First-principles data

crystal; symmetry; case; functional; result
RbCuU2V2O12; P21/c; -; r²SCAN; bulk modulus 41 GPa
KGd3O2NI3; C2/m; site: Gd3; PBEsol ΔSCF, scaled to measurement; estimated energy of Ce³⁺'s lowest 4f-5d absorption 2.72 eV
K2Y2Se3; R-3m; (0001) surface; r²SCAN+rVV10; surface energy 0.2 J/m²
Cs2BeI4 (cesium beryllium iodide); Pnma; -; r²SCAN+rVV10; bulk modulus 13 GPa